Computed values

Ba$_{2}$NiPt (R3m), (11$\bar{2}$0) facet, 4.3 Å film
functional: optPBE-vdW
net moment: 0.0 μB per atom

BiCePt (F$\bar{4}$3m)
functional: MS1
net moment: 0.3 μB per atom

CmCl$_{3}$ (P6$_{3}$/m), (0001) facet, 8.2 Å film
functional: HISS
net moment: 1.8 μB per atom

MnRuSnTi (F$\bar{4}$3m), (110) facet, 6.5 Å film
functional: DFT (PBEsol)
net moment: 0.6 μB per atom

Mn2SiGe (P21)
functional: DFT (r2SCAN)
net moment: 1.1 μB per atom
experimental value: MnSi0.5Ge0.5 (alloy, B20 cubic chiral, P213): saturation moment per atom 0.5 μB (high-field magnetization)

Pt2NiZn (I4/mmm)
functional: hybrid DFT (HSE06)
net moment: 0.4 μB per atom

Co2PdNi (P-6m2)
functional: DFT (PBEsol)
net moment: 1.1 μB per atom

Co$_{4}$NiPd$_{8}$Pt$_{3}$ (R3m)
functional: DFT (r2SCAN)
net moment: 0.8 μB per atom

CrMnO$_{8}$Sb$_{2}$ (Cmmm)
functional: hybrid DFT (HSE06)
remark: not the ground state
net moment: 0.6 μB per atom

Fe$_{2}$GeMn (F$\bar{4}$3m), (110) facet, 4.0 Å film
functional: DFT (PBEsol)
net moment: 1.9 μB per atom

wurtzite manganese telluride (P6$_{3}$mc), (11$\bar{2}$0) facet, 6.6 Å film
functional: DFT (PBEsol)
remark: not the ground state
net moment: 2.5 μB per atom

CoNi$_{2}$ (Immm)
functional: hybrid DFT (HSE06)
net moment: 1.1 μB per atom

B$_{4}$MnV$_{2}$ (Imm2)
functional: BEEF-vdW
net moment: 0.3 μB per atom

NiPd$_{4}$ (I4/mmm), (001) facet, 9.3 Å film
functional: DFT (PBEsol)
remark: doubtful: two programs disagree under PBEsol
net moment: 0.4 μB per atom

CCr$_{2}$Rh$_{2}$, (10$\bar{1}$1) surface slab, about 9 Å thick (on the ordered crystal's own axes)
functional: OFR2
remark: doubtful
net moment: 0.2 μB per atom

Pt$_{3}$Ti$_{2}$Zn (C2/m), (100) facet, 8.2 Å film
functional: hybrid DFT (HSE06)
net moment: 0.1 μB per atom

CaNiO$_{3}$ (I4/mcm), (100) facet, 7.6 Å film
functional: DFT (PBEsol)
net moment: 0.1 μB per atom

barium vanadium sulfide (C222$_{1}$), (110) facet, 11.4 Å film
functional: DFT (PBEsol)
net moment: 0.1 μB per atom

FePt6 (Immm)
functional: DFT (r2SCAN)
net moment: 0.7 μB per atom

CoPt2Ni (Pmm2), (110) surface, 8.6 Å film
functional: DFT (LDA)
net moment: 0.8 μB per atom

Ca$_{3}$Co$_{4}$Ga$_{2}$ (C2/m), (010) facet, 6.1 Å film
functional: hybrid DFT (HSE06)
net moment: 0.7 μB per atom

Co$_{3}$Ni (Pmmn)
functional: rev-vdW-DF2
net moment: 1.4 μB per atom

Co$_{3}$Ga$_{2}$ (P4/mmm), (110) facet, 4.0 Å film
functional: HSE03
remark: doubtful: the cells may be in different spin or electronic states, so their differences needn't come from the stated change
net moment: 1.0 μB per atom

Co$_{3}$Fe$_{2}$Mn$_{2}$ (Imm2), (100) facet, 6.1 Å film
functional: DFT (PBEsol)
remark: doubtful
net moment: 1.3 μB per atom

In$_{2}$Ti$_{3}$, (10$\bar{1}$1) surface slab, about 8 Å thick ({411} on the underlying cubic axes)
functional: optB86b-vdW
net moment: 0.2 μB per atom

AgMnSe$_{2}$ (P$\bar{3}$m1), (11$\bar{2}$0) facet, 5.6 Å film
functional: DFT (PBEsol)
net moment: 1.0 μB per atom

CoNiRu (I4mm)
functional: DFT (LDA)
remark: doubtful
net moment: 0.5 μB per atom

CaMnOS (Cmc2$_{1}$), (100) facet, 9.4 Å film
functional: DFT (r2SCAN)
remark: not the ground state
net moment: 1.2 μB per atom

FeMn$_{4}$Ni$_{4}$Pt, (110) surface slab, about 9 Å thick (on the ordered crystal's own axes)
functional: DFT (r2SCAN)
net moment: 2.3 μB per atom

Fe$_{2}$RhZr$_{3}$ (P4/mmm)
functional: DFT (PBEsol)
net moment: 0.2 μB per atom

Ba$_{2}$MnO$_{6}$U (Fm$\bar{3}$m)
functional: hybrid DFT (HSE06)
net moment: 0.5 μB per atom

GeMn$_{3}$ (P6$_{3}$/mmc), (0001) facet, 8.2 Å film
functional: DFT (PBEsol)
remark: doubtful
net moment: 1.2 μB per atom